Computed values

orthorhombic ordered W₀.₅Mo₀.₅O₃ [Amm2] | HSE06@PBE | calculated band gap: 1.8 eV
rhombohedral InGaAl₂P₄ [R3m], (112̄0) slab, slab thickness = 5.9 Å | PBE | calculated band gap: 0.5 eV
rhombohedral Sn₂SiC [R3m], (112̄0) slab, slab thickness = 3.8 Å | PBE | calculated band gap: 0.3 eV
gamma-TeO₂, (001) slab, slab thickness = 17.6 Å | HSE06@PBE | calculated band gap: 4.2 eV [measured: bulk TeO2 (α, P41212): optical gap = 3.75 eV]
HfSiO4 [F-43m] | PBEsol | calculated band gap: 4.8 eV [measured: HfSiO4 (amorphous): band gap = 6.0 eV]
orthorhombic ordered CdS₀.₈Se₀.₂ [Imm2] | HSE06@PBE | calculated band gap: 1.7 eV
Al6Ga2P7Sb [Cm] | PBE | calculated band gap: 0.6 eV
cubic Ag [Fm3̄m], (001) slab, slab thickness = 8.0 Å | LDA | calculated band gap: 0.0 eV [measured: bulk Ag (Fm-3m): band gap = 0 eV (a metal, no gap)]
w-BN [P63mc], (10-10) surface, 19.9 Å film | PBE | calculated band gap: 3.8 eV [measured: bulk BN (phase not stated): band gap = 6.0 eV]
monoclinic Cs₄PdNiSb₄ [C2/m], (010) slab, slab thickness = 7.6 Å | PBEsol (remark: doubtful: the cells may differ in a second way, such as a distortion that only some of them made, so their differences needn't come from the stated change) | calculated band gap: 0.7 eV
CuZr₂, thin (001)-oriented layer, approx. thickness 11 Å, Hf instead of the outermost Zr | optB86b-vdW | calculated band gap: 0.0 eV
tetragonal TlAlSe₂ [I4/mcm] | HSE03 | calculated band gap: 0.8 eV
tetragonal VCoNiSi₆ [I4mm], (100) slab, slab thickness = 3.6 Å | PBE | calculated band gap: 0.0 eV
rhombohedral MoSTe [R3m], ultrathin sheet, 2L | r2SCAN (remark: doubtful: the gap is so narrow that the bands may be crossed or inverted) | calculated band gap: 0.1 eV
BP [P63/mmc], sheet, 5 layers | rev-vdW-DF2 (remark: doubtful: the gap is so narrow that the bands may be crossed or inverted) | calculated band gap: 0.0 eV [measured: bulk BP (F-43m): band gap = 2.0 eV (298 K)]
Sc4AlN5 [C2/m] | r2SCAN | calculated band gap: 0.6 eV
Mg2SSe [P3m1], (11-20) surface, 12.5 Å film | HSE06@PBE | calculated band gap: 3.9 eV
orthorhombic InGaAlSb₃ [Imm2], (010) slab, slab thickness = 8.9 Å | HSE06@PBE | calculated band gap: 1.1 eV
cubic RuSe₂ [Pa3̄], (001) slab, slab thickness = 8.9 Å | r2SCAN | calculated band gap: 0.8 eV [measured: bulk RuSe2 (Pa-3): band gap = 0.9 eV]
β-MgCl2 [P-3m1] | HSE06@PBE | calculated band gap: 6.9 eV [measured: MgCl2 (R-3m): band gap = 9.2 eV]
tetragonal Al₂SbBi [P4mm] | optB88-vdW | calculated band gap: 0.0 eV
GeBi2Te4 [R-3m] | r2SCAN+rVV10 | calculated band gap: 0.8 eV [measured: band gap = 0.18 eV]
monoclinic HfSnGe₃SiN₈ [Pm] | AM05 | calculated band gap: 1.4 eV
ilmenite-type MgGeO₃, (112̄0) slab, slab thickness = 9.8 Å | HSE06@PBE | calculated band gap: 4.5 eV [measured: bulk MgGeO3 (Pbca): optical gap = 5.68 eV (polycrystal, 295 K, diffuse reflectance)]
hcp Cd [P6₃/mmc], (0001) slab, slab thickness = 10.6 Å | PBEsol | calculated band gap: 0.0 eV [measured: bulk Cd (P63/mmc): band gap = 0 eV (a metal, no gap)]
MgZnSe2 [P63mc], (10-10) surface, 10.6 Å film | vdW-DF-cx | calculated band gap: 1.6 eV
SrAgCoAs2 [P4/nmm], (100) surface, 4.4 Å film | vdW-DF-C09 | calculated band gap: 0.0 eV
In2TaVO8 [Amm2] | LDA+U | calculated band gap: 3.2 eV
tetragonal TiAu₂ [I4/mmm] | PBEsol | calculated band gap: 0.0 eV
triclinic Sc₂InGa₃Al₆P₁₂ [P1] | HSE06 | calculated band gap: 2.4 eV
ordered GaSe₀.₅S₀.₅, ultrathin sheet | HSE06@PBE | calculated band gap: 2.8 eV
trigonal V₂C [P3̄m1], (101̄0) slab, slab thickness = 7.5 Å | PBE | calculated band gap: 0.0 eV [measured: bulk VC0.5 (alloy, orthorhombic, Pbcn): band gap = 0 eV (a metal, no gap)]